Computed values

Li2NiO3 [C2/m], (111) surface, no spin by DFT (r2SCAN) => γ$_{surf}$ 1.67 J/m²
SiO2: α-quartz with 1 C, 1 Na and 1 O added, in charge state +1, structure 17393e by our DFT code (PBEsol) => E − E$_{start}$ -0.34 eV
thallium palladium selenide Tl$_2$PdSe$_2$ [Pbam] by HSE06+D3 => formation energy -0.41 eV/atom
RbPd2S2 [I4/mmm], (100) surface by DFT (r2SCAN) => γ$_{surf}$ 0.18 J/m²
Be–As complex in Al$_8$Ga$_{28}$N$_{36}$ by VASP (PBE+U) => defect level position above E$_v$ 1.100 eV, temperature of the DLTS peak 549 K, E$_{PL}$ 2.26 eV, radiative capture coefficient C$_n$ 0.670 10⁻¹³ cm³/s
NbAsSeS [R-3m] by DFT (r2SCAN) => formation energy -0.82 eV/atom
radium strontium nickel silicide RaSrNi$_2$Si$_2$ [Pcca] by DFT (r2SCAN) => ρ 5.68 g/cm³, E$_{compound}$ − E$_{competing}$ phases 12 meV per atom, crystal binding energy relative to isolated atoms 4.13 eV/atom, total DOS at the Fermi energy 0.71 per eV per atom
Zr on nitride planes Al·Al·Al·Al·Al·Al·Ga·Al·Al·Al·Al on GaN at −2.4% strain, In in channel plane 2 by our DFT code (LDA) (remark: planes in order from the GaN) => ⟨Φ$_B$⟩ 1.58 eV, minimum nitride-plane buckling 0.58 Å, depth of the two-dimensional electron gas 3.44 Å
Rh$_2$BaB$_2$H [I4/mmm], (001) facet by DFT (r2SCAN) => γ$_{surf}$ 0.50 J/m²
SnTe$_2$O$_6$ [P-3] by hybrid DFT (HSE06) => theoretical min. direct gap 4.16 eV
thallium gallium sulfide Tl$_5$GaS$_4$ [P-1] by hybrid DFT (HSE06) => theoretical min. direct gap 1.89 eV
thallium(I) arsenate (Tl$_3$AsO$_4$) [P6$_3$] by r2SCAN+rVV10 => formation energy -1.20 eV/atom
TiInSBr$_5$ [Pc] by hybrid DFT (HSE06) => theoretical energy band gap 2.58 eV
cesium protactinium fluoride Cs$_2$PaF$_7$ [C2/c] by DFT (r2SCAN) => volume per atom 18.5 Å³ per atom; vs experiment: volume = 18.07 Å³/atom (100 K, diffraction)
SnO [I41/a] by DFT (r2SCAN) => theoretical energy band gap 2.08 eV; vs experiment: SnO (P4/nmm): band gap = 0.7 eV (indirect, approximate)
sodium zirconium phosphide NaZr$_3$P$_4$ [R-3m] by DFT (r2SCAN) => volume per atom 20.0 Å³ per atom
lithium metaplumbate (Li$_2$PbO$_3$) [C2/m] by hybrid DFT (HSE06) => theoretical energy band gap 3.01 eV
zirconium nitride fluoride (ZrNF) [Fdd2] by DFT (r2SCAN) => volume per atom 12.6 Å³ per atom
KLaZrO4 [P-421m], (001) surface by DFT (r2SCAN) => γ$_{surf}$ 0.30 J/m²
Ge grown at 420 °C and doped with Ga to 10^20.29 cm⁻³ by VASP (PBEsol with hybrid band edges) => decimal logarithm of the hole number density per cubic centimetre 20.29, log10(compensating charge concentration [cm^-3]) 12.34
La3InC [Pm-3m] by DFT (r2SCAN) => ρ 6.23 g/cm³, E$_{compound}$ − E$_{competing}$ phases 5 meV per atom, crystal binding energy relative to isolated atoms 4.82 eV/atom, total DOS at the Fermi energy 0.55 per eV per atom
nickel aluminum silicide Ni$_3$Al$_2$Si [Cmcm], ion: H, by: interstitial, directions: 1 by r2SCAN (on a learned potential's structures, which DFT didn't relax again where its forces were small, with any size correction from that potential's own relaxations) => interstitial H migration barrier along the lowest-energy path 0.57 eV
AgAlS2 [P3m1] by r2SCAN+rVV10 => magnetization M 0.00 μB per atom
type-B CoSi$_2$/Si interface with 1/3 ML B in plane 1 and a doping concentration of 2 × 10²⁰ cm⁻³ by DFT (PBEsol) => ideal work of adhesion 3.05 J/m², depth at which the Fermi level lies in the slab's own bands 0.017 eV